Calculated properties

With r2SCAN, we obtain for PbF2 (Fm-3m) a density of 7.84 g/cm3 and a crystal binding energy relative to isolated atoms of 4.08 eV atom⁻¹. As measured, it has a density of 7.77 g/cm³ (β, fluorite). As measured, PbF2 (phase not stated) has a cohesive energy of 3.51 eV per atom (heats of formation).

With PBE, we obtain for TiRuBe2 (Fm-3m) a net spin moment of 0.00 μB per atom.

With LDA, we obtain for Ba2CaTi3O9 (Pmm2) a net spin moment of 0.00 μB per atom.

With DD-r2SCANH with spin-orbit coupling, we obtain for Cs2LiYBr6 (Fm-3m) an excess of the smallest direct bandgap over the fundamental bandgap at the DD-r2SCANH level of 0.00 eV.

With PBEsol, we obtain for niobium(III) nitride (R-3m) a net spin moment of 0.00 μB per atom.

Calculations on tin(II) sulfate (Pnma) with r2SCAN yield an E_form of -1.46 eV atom⁻¹. Measurements on it find a formation enthalpy of -887 kJ/mol.

With HSE06+D3, we obtain for (Br2)(ICl)2 (P-1) a mean atomic volume of 34.4 Å3/atom.

With r2SCAN, we obtain for BaMg3Rh2 (P4/nmm) a net spin moment of 0.04 μB per atom.

With PBEsol, from the optical spectrum, we obtain for ThNiGeSi (Cmcm) (wavelength: 633, thickness: 10) an ωp,intra of 3.32 eV.

With r2SCAN, we obtain for Ca7Mg5Te4O24 (R3) a maximum longitudinal piezoelectric stress coefficient of 2.97 C/m2, a largest d33 over all crystal orientations of 20.4 pC/N, a largest g33 over all crystal orientations of 79.5 mV m/N, a maximum shear piezoelectric coefficient of 17.8 pC/N, a hydrostatic piezoelectric strain constant of 14.0 pC/N and a largest squared coupling factor of the longitudinal thickness mode of 21.1 %.

Calculations on ditantalum pentoxide (I-4) with PBEsol yield a density of 7.67 g/cm3. In experiments on Ta2O5 (phase not stated), the density is 8.2 g/cm³ (printed as specific gravity).

Calculations on wurtzite GaAs (P63mc) with r2SCAN yield a r2SCAN-calculated ε_inf of 10.93. When GaAs (F-43m) is measured, the electronic permittivity is 11.1 (square of high-frequency refractive index).

Calculations on CuSiP2 (I-42d) with PBEsol, harmonic yield a lowest non-acoustic phonon frequency at Γ using the PBEsol functional (negative values denote imaginary modes) of 97 1/cm, a highest Γ-point phonon frequency without LO-TO splitting (PBEsol) of 459 1/cm, a lowest cell-doubling zone-boundary phonon frequency from PBEsol (imaginary frequencies given as negative) of 44 1/cm, a highest phonon frequency calculated with PBEsol of 459 1/cm, an average phonon frequency (PBEsol) of 268 1/cm and a ratio of upper to lower edge frequency of the lowest phonon band gap (PBEsol, 1 if no gap) of 1.12.

With r2SCAN, averaged at 300 K, we obtain for LiCaFeN2 (P2_1/c) an average effective mass of holes of 1.71 mₑ.

With r2SCAN+rVV10, we obtain for RbKI2O4F4 (P2_1) a static dielectric constant of 6.6.

With r2SCAN, we obtain for Mg2Ga (Pnma) a flat-surface solar absorptance of 24 %, a −ε′/ε″ (350 nm) of 2.08, a reflectivity at 350 nm of 80 %, a T_vis (daylight, 10 nm thick film) of 12 %, a reflectance difference between polarizations at 350 nm of 2 points and a middle principal plasma frequency normalised by the highest of 0.85.

With r2SCAN+rVV10, we obtain for KN3 (C2/m) (gap: HSE06, wavelength: 589, thickness: 500) a calculated EP at the smallest direct gap of 0.27 eV.

With anisotropic Eliashberg theory in PBEsol, we obtain for LiAuBi (F-43m) a critical temperature within the anisotropic Migdal–Eliashberg formalism of 0.2 K.

Calculations on Cs2TlPo6 (I4/mmm) with r2SCAN+rVV10 yield a calculated band gap of 0.00 eV.

With Boltzmann equation in PET-MAD, on a structure that the potential relaxed and DFT didn't, we obtain for CaAl2Se4 (Cccm) (temperature: 300, grain: 50) a κC/(κP + κC) at 300 K (phonon BTE, ML potential) of 12 %, a four-phonon scattering fraction for heat-carrying phonons at 300 K (BTE, MLIP) of 13 %, a κ-weighted median phonon MFP (MLIP, BTE, 300 K) of 7.5 nm and an average lattice thermal conductivity at 300 K for a grain size of 50 nm (BTE, machine-learning potential) of 1.32 W/m·K.

With HSE06, we obtain for Na4SnW3O12 (Cc) a calculated band gap of 4.42 eV.

With r2SCAN, we obtain for Rb2IrAs2 (Amm2) a density of 5.68 g/cm3, an energy relative to competing phases of 123 meV/atom and a crystal binding energy relative to isolated atoms of 3.28 eV atom⁻¹.

Calculations on NaNiAsH (P-6m2) with r2SCAN yield an E_form of -0.20 eV atom⁻¹.

Calculations on chalcopyrite silver aluminum ditelluride with r2SCAN+rVV10 yield a mean atomic volume of 30.2 Å3/atom. When it is measured, the volume is 29.31 Å³/atom (diffraction).

Calculations on AuBi (P6_3/mmc) with r2SCAN yield an E_form of -0.01 eV atom⁻¹.

With r2SCAN, we obtain for SrIrAs (P2_13) a density of 8.42 g/cm3, an energy relative to competing phases of -28 meV/atom, a crystal binding energy relative to isolated atoms of 4.83 eV atom⁻¹ and an electronic DOS g(EF) of 0.21 per eV per atom.

With r2SCAN, we obtain for KIr2P2 (I4/mmm) a majority-minus-minority spin polarisation of the current of 0.0 %.

With r2SCAN+rVV10, we obtain for BaIn2Te (Cmcm) a net spin moment of 0.00 μB per atom.

With G₀W₀@r2SCAN, before the exciton, we obtain for HgInAlS4 (I-4) a calculated G0W0 band gap without excitonic effects of 2.96 eV.

Calculations on MgZrRh2 (Fm-3m) with r2SCAN yield a net spin moment of 0.00 μB per atom.

With r2SCAN, we obtain for GeSi5P4 (Imm2) a r2SCAN-calculated ε_inf of 8.44.

Calculations on Pt3Ga2Al3Si (I-4m2) with r2SCAN yield a density of 9.10 g/cm3, an energy relative to competing phases of 12 meV/atom, a crystal binding energy relative to isolated atoms of 5.04 eV atom⁻¹ and an electronic DOS g(EF) of 0.36 per eV per atom.